Computed values

monoclinic VNiCl₄I₂ (C2/m)
functional: LDA
magnetization M: 0.00 μ_B/atom

orthorhombic MnRhNiAl (Pmmm)
functional: r²SCAN
enthalpy of formation: -0.66 eV atom⁻¹

orthorhombic WAlO₄ (Cmmm), +1.5% uniaxial strain along [010]
functional: HSE06
cell volume per atom: 9.9 A^3/atom
observed: unstrained WAlO4 (C2/m): volume 9.78 Å³/atom (diffraction)

cubic RbSrRhF₆ (F4̄3m)
functional: HSE06
ρ: 4.762 g/cm^3
average nearest-neighbour interatomic distance: 2.167 Å
lattice constant a: 8.163 Å
avg. NN distance at the Sr site (12 neighbors): 2.887 Å

tetragonal TiMn₄Mo₅ (P4/mmm)
functional: GGA-PBEsol
lowest optical phonon frequency at Γ (imaginary shown as negative): 60.42 cm⁻¹

monoclinic La₄PdPS₂ (P2/m)
functional: HSE06
enthalpy of formation: -1.82 eV atom⁻¹

rhombohedral ScNiCr₂O₆ (R3)
functional: LAK
remark: not the ground state
DOS within ~0.2 eV of EF: 0.484 states/eV per atom
spin polarization near the Fermi level: 100 %
highest spin moment of any atom: 2.719 μ_B

rhombohedral KAgC₂N₂ (R3̄m)
functional: r²SCAN
hole conductivity effective mass (directional harmonic mean): 2.714 m_0